DFT results

According to DFT-PBEsol, Na2SrCdSb2 (Pmc21) has a mass per unit volume of 4.713 g/cm³, a ⟨d$_{NN}$⟩ of 3.069 angstrom, a lattice parameter a of 4.747 angstrom, a lattice parameter b of 9.080 angstrom, a cell parameter along the c axis of 8.003 angstrom and a mean distance between the Na site and its first-shell neighbors of 3.598 angstrom.
According to PBE+U, orthorhombic Cr$_{6}$Ga$_{6}$Gd (Immm, #71) has a formation enthalpy of -0.10 eV/atom.
At the MS2 level, fluorite hafnium(IV) oxide (at 9 GPa) shows a conduction-band effective mass of 0.82 mₑ.
According to PET-OMAD-S (machine-learned potential), NiAs-type molybdenum mononitride (P6$_{3}$/mmc, #194) (-0.5% biaxial strain in the (0001) plane) has an average volume per atom of 9.7 Å³ per atom. As measured, unstrained MoN (P63mc) has a volume of 10.01 Å³/atom (diffraction).
At the PBE+D3(BJ) level, trigonal AgBrHgI (P3m1, #156) shows an average volume per atom of 29.6 Å³ per atom.
According to r²SCAN+rVV10, Zn6WO8 (Fm-3m) has an average volume per atom of 10.7 Å³ per atom.
At the Stillinger-Weber (force field) level, rhombohedral CdS$_{5}$Zn$_{4}$ (R3m, #160) shows a lowest q = 0 optical phonon frequency ν$_{opt}$ (minus sign if imaginary) of 46.80 1/cm.
According to DFT-PBE, tetragonal Hg$_{3}$SSe$_{2}$ (I-4m2, #119) has a Voigt–Reuss–Hill shear modulus of 13.95 GPa, an E$_{VRH}$ of 37.93 GPa, a C$_{11}$ of 69.40 GPa, a C$_{12}$ of 25.98 GPa, a C$_{13}$ of 39.91 GPa and a C$_{33}$ of 54.69 GPa.